DFT results

compound; symmetry; case; functional; remark; result; experiment
Ge₂N₂O; Cmc2₁, no. 36; -; LDA; doubtful: it includes the strain energy of another functional's geometry; heat of formation -0.83 eV/atom; -
AuCu₆; R3̄m, no. 166; ε = -1.5% along [0001], all other strain components zero; RPBE; -; calculated energy gap 0.00 eV; -
FePd; R3̄m, no. 166; ferromagnetic configuration; GGA-PBEsol; -; net magnetization 1.58 Bohr magnetons per atom; Fe0.5Pd0.5 (alloy, Fm-3m): saturation moment per atom = 1.586 μB
rutile SnO2; P42/mnm; -0.8% uniaxial strain along [001]; optB88-vdW; without LO-TO splitting; highest Γ-point phonon frequency 704 cm^-1; unstrained SnO2 (P42/mnm): highest zone-centre phonon = 781 cm⁻¹ (Raman)
F₆Rb₂Sn; P3̄m1, no. 164; -; CHGNet 0.3.0 (machine-learned potential); -; "GH 8.32 GPa; isotropic Young's modulus in the Voigt–Reuss–Hill (VRH) scheme 21.74 GPa; C11 33.85 GPa; C12 15.55 GPa; C13 12.00 GPa; C33 24.49 GPa"; -
Ag2TaNbO6; R3; -1% biaxial strain in the (0001) plane; GGA-PBE; -; volume 12.4 Å³/atom; -
alumotantite (AlO₄Ta); -; +1% (001) biaxial strain; HSE; -; calculated lowest direct band-gap energy E_dir 4.948 eV; -
TlAu3NI; P3m1; on the lattice of CsAu3NI; GGA-PBE; -; calculated lowest direct band-gap energy E_dir 1.178 eV; -
matlockite (ClFPb); -; -2.25% (001) biaxial strain; GGA-PBEsol; -; "lattice parameter along the a axis 3.970 Å; unit-cell parameter c 7.406 Å; density 7.445 g/cc; average nearest-neighbor distance ⟨dNN⟩ 2.676 Å; minimum first-shell coordination distance d_min of Cl 3.014 Å; d_max from Cl to its first coordination shell 3.535 Å"; "unstrained ClFPb (matlockite, P4/nmm): density = 7.05 g/cm³; unstrained ClFPb (matlockite, P4/nmm): a = 4.1, c = 7.22 Å (single crystal, X-ray rotation and Laue)"
WTi4C5; R-3m; +3.6% uniaxial strain along [0001]; GFN1-xTB (tight binding); -; "strain-induced change in total energy 12.54 meV atom⁻¹; uniaxial normal stress (compression negative) 11.42 GPa"; -
BiBr₃; -; two-dimensional structure; r²SCAN; -; EA 4.15 eV; -
ZrSnS4; -; sheet; WC; -; EA 6.30 eV; -
Ge2Y2Te5; P-3m1; -; LDA; -; heat of formation -0.79 eV/atom; -
HfNi₆Zr; P6̄m2, no. 187; uniaxial [112̄0] strain of +1%; GGA-PBE; -; "lattice parameter along the a axis 5.298 Å; unit-cell parameter c 4.291 Å; density 9.835 g/cc; average nearest-neighbor distance ⟨dNN⟩ 2.530 Å; minimum first-shell coordination distance d_min of Ni 2.484 Å; d_max from Ni to its first coordination shell 2.856 Å"; -
CuPt-ordered AlInP₂; -; uniaxial [112̄0] strain of +2.25%; mBJ; -; calculated lowest direct band-gap energy E_dir 2.139 eV; Al0.5In0.5P (alloy, F-43m): smallest direct gap = 2.69 eV (film, 5 K)
SrSi2; P-3m1; -; GGA-PBE; without LO-TO splitting; highest Γ-point phonon frequency 402 cm^-1; -
AuIrMn₃Mo₃; Pm, no. 6; -; PET-OMat-S (machine-learned potential); -; softest optical mode frequency at q = 0 (negative if unstable) 77.64 cm^-1; -
ClNa; -; -; r²SCAN; -; melting temperature Tm 1044 K; melting point = 1070 K
ReS₂Te₂Zr; P6̄m2, no. 187; -; PBE+D3(BJ); -; spin polarisation in the vicinity of the Fermi level 11.41 %; -
NbMoSe2Te2; P3m1; -; PBE+D3(BJ); -; near-Fermi-level density of states (DOS, window half-width ≈ 0.2 eV) 0.587 states/eV per atom; -
Ge₄HfN₈Si; R3m, no. 160; +1.6% (101̄0) biaxial strain; HSE06@PBE; -; calculated lowest direct band-gap energy E_dir 2.836 eV; -
CoMn; P4/mmm, no. 123; -1% (110) biaxial strain; LDA (VWN); doubtful: it includes the strain energy of another functional's geometry; strain-induced change in total energy -2.188 meV atom⁻¹; -
BiF₁₀P; P1̄, no. 2; +1% (010) biaxial strain; HSE06@PBE; -; calculated lowest direct band-gap energy E_dir 3.926 eV; -
AlGaSb₂; P3m1, no. 156; -; GW (G0W0@PBE); -; calculated lowest direct band-gap energy E_dir 0.739 eV; -